{"formula": "Hf2SiGe3N8", "sg": "Cm", "xc": "SevenNet-l3i5 (machine-learned potential)", "shear modulus (VRH average) [GPa]": 69.76, "E_Hill [GPa]": 187.7, "max. Γ phonon freq. (computed cell) [cm⁻¹]": 833.4, "ΔE_mix vs. R3m HfGe2N4 and R3m HfSi2N4 [meV per atom]": 2.959, "ν_VRH": 0.345, "vL (polycrystal) [km/s]": 6.239}
{"formula": "rock-salt ScP", "sg": "Fm-3m", "xc": "PBE", "mean atomic volume [Å³ per atom]": 18.7, "measured": "volume = 18.74 Å³/atom (diffraction)"}